Computed values

DFT (PBEsol) gives the (0001) surface of CoNi3Cu2 (space group P-3m1) (12.2 Å film) an average DOS within approximately ±0.2 eV of the Fermi level of 1.233 states/eV per atom, a spin polarization around the Fermi energy of -72.92 % and a largest local spin magnetic moment μ_spin of 1.780 Bohr magnetons.
OFR2 gives Pt4SSe7 (space group P3m1) an average DOS within approximately ±0.4 eV of the Fermi level of 0.204 states/eV per atom.
SCAN0 gives a neutral In vacancy (VIn) (site 5 of 6) in In6AlP4As3 (space group Cm) (42-atom simulation cell) (remark: doubtful) a net spin magnetisation per cell of 0.500 Bohr magnetons and a largest local spin magnetic moment μ_spin of 0.363 Bohr magnetons.
r2SCAN meta-GGA gives a neutral Ni vacancy (VNi) (next to 3 Ni and 3 Si) in ordered SrNi2Ge0.5Si0.5 (space group P-3m1) (32-atom simulation cell) a mean radial shift ⟨Δr⟩ of the defect's first neighbours (negative if inward) of 0.010 Å and a largest displacement of a host atom of 0.160 Å.
HSEsol predicts that a (010) slab of ordered Cd0.8Hg0.2Se0.4Te0.6 (space group R3m) (9.0 Å slab) has an E_vac − E_VBM of 5.9 eV.
HSEsol gives the (001) surface of CoCu2 (space group P2/m) (18.5 Å film) a theoretical energy gap of 0.0 eV.
HSE06+D3 predicts that a sheet of H3CdSI3 (space group P1) (4 layers) has a separation of the outermost nuclei along the surface normal of 20.36 Å and an average interlayer distance d of 5.596 Å.
HSE06 hybrid DFT predicts that YCoAl5 (space group P4/mmm) has an average DOS within approximately ±0.4 eV of the Fermi level of 0.241 states/eV per atom.
HSE06 hybrid DFT predicts that Cu2RhSe4 (space group P2/m) has an average DOS within approximately ±0.4 eV of the Fermi level of 0.341 states/eV per atom.
DFT (PBEsol) predicts that Pt incorporated on the Rh sublattice (PtRh) in RhSi2 (space group C2/m) (on 1 of 12 sublattice sites) has a unit-cell edge length a of 5.588 Å, a cell parameter along the b axis of 11.06 Å, a cell length c of 5.592 Å, a mean dopant–neighbour distance over the 9 closest atoms of 2.542 Å and a relative change in volume per atom of 0.539 %.
r2SCAN meta-GGA gives a neutral Mg-on-In antisite defect (MgIn) in Mg4Pd3In (space group P4/mmm) (32-atom simulation cell) an average DOS within approximately ±0.4 eV of the Fermi level of 0.328 states/eV per atom.
r2SCAN meta-GGA gives the (100) surface of NiGaO3 (space group R-3) (8.2 Å film) an electron affinity (EA) of 6.9 eV.
WC gives a (11-20) slab of Hf2C (space group R-3m) (8.1 Å slab) (remark: doubtful: it includes the strain energy of another functional's geometry) a specific surface energy of 3.1 J m⁻².
HSE06 hybrid DFT gives Sr incorporated on the Ce sublattice (SrCe) in CeNi2Al3 (space group P6/mmm) (on 1 of 6 sublattice sites) an average DOS within approximately ±0.4 eV of the Fermi level of 0.560 states/eV per atom.
DFT (PBEsol) predicts that an Al substitutional (AlSi) (site 7 of 9) in Si (space group P2_1/m) (on 1 of 36 sublattice sites) has a theoretical largest eigenvalue gap in the neighborhood of the Fermi level of 0.363 eV and a theoretical energy separation between the highest filled and lowest empty states of 0.000 eV. Measurements on undoped Si (Fd-3m) find a band gap of 1.1 eV (bulk).
DFT (PBEsol) predicts that a (010) slab of AgCuNiSn (space group P2_1/m) (8.6 Å slab) has a work function Φ of 4.6 eV.
rMS-RPBEl predicts that Sn incorporated on the Al sublattice (SnAl) (site 1 of 2) in Ga3Al4P7 (space group Imm2) (on 1 of 8 sublattice sites) (remark: doubtful: it includes the strain energy of another functional's geometry) has a ΔE_sub of 2.4 eV.
DFT (PBEsol) gives a neutral N vacancy (VN) (4-fold site) in RbCaH6N3 (space group C2/c) (44-atom host supercell, chemical potentials taken from the elemental phases) an E_f of 2.5 eV.
r2SCAN meta-GGA gives a (010) slab of TiPt2 (space group Immm) (9.4 Å slab) a theoretical energy gap of 0.0 eV.
DFT (PBEsol) gives Sb incorporated on the Mn sublattice (SbMn) in ScMnF5 (space group C2/c) (on 1 of 4 sublattice sites) a theoretical largest eigenvalue gap in the neighborhood of the Fermi level of 0.558 eV and a theoretical energy separation between the highest filled and lowest empty states of 0.558 eV.
vdW-DF2 predicts that a (010) slab of Ba2CN2I2 (space group C2/m) (7.1 Å slab) has an electron affinity (EA) of 2.5 eV.
HSE12s gives Ni6AuAg3In2 (space group P3m1) an average DOS within approximately ±0.4 eV of the Fermi level of 0.443 states/eV per atom.
DFT-LDA gives a (10-10) slab of TiPo (space group P6_3/mmc) (9.7 Å slab) a work function Φ of 3.8 eV.
r2SCAN meta-GGA predicts that Se incorporated on the Bi sublattice (SeBi) in RbGaBiH (space group P3m1) (on 1 of 9 sublattice sites) has a theoretical energy separation between the highest filled and lowest empty states of 0.000 eV.
r2SCAN meta-GGA predicts that the (10-10) surface of Sc2GeS (space group R-3m) (4.3 Å film) has a work function Φ of 3.5 eV.
DFT-LDA gives Sb incorporated on the Hg sublattice (SbHg) (site 1 of 2) in AgHg2InS4 (space group Cm) (on 1 of 8 sublattice sites) (remark: doubtful: it includes the strain energy of another functional's geometry) a ΔE_sub of 1.0 eV.
SOGGA11 gives a neutral Ni vacancy (4-fold site) in NiSiO3 (space group C2/c) (40-atom cell, from the pure elements) (remark: doubtful: it includes the strain energy of another functional's geometry) an E_f of 1.2 eV.
SCAN gives the (110) surface of B2NP (space group Pmc21) (12.5 Å film) an E_vac − E_VBM of 5.3 eV.
r2SCAN+D3(BJ)-ATM predicts that Mg substituting for Li in LiSb3O8 (space group P21/c) (1 in 4) has a ΔE_sub of -1.3 eV.
mTASK predicts that Nb substituting for Mo in Ni2Mo3O8 (space group P63mc) (1 in 6) (remark: doubtful: the cells may differ in a second way, such as a distortion that only some of them made, so their differences needn't come from the stated change) has a theoretical largest eigenvalue gap in the neighborhood of the Fermi level of 0.585 eV and a theoretical energy separation between the highest filled and lowest empty states of 0.585 eV. Experimentally, undoped Ni2Mo3O8 (polar hexagonal A2Mo3O8 (kamiokite type), P63mc) has a band gap of 1.7 eV (single crystal, optical transmittance).
r2SCAN+rVV10 predicts that Y3IrNi2Al3 (space group P-62m) has a formation energy of -0.7 eV/atom.
DD-PBE0 predicts that HNiOF (space group R3m) has a theoretical largest eigenvalue gap in the neighborhood of the Fermi level of 6.127 eV, a theoretical energy separation between the highest filled and lowest empty states of 6.127 eV and a largest local spin magnetic moment μ_spin of 1.746 Bohr magnetons.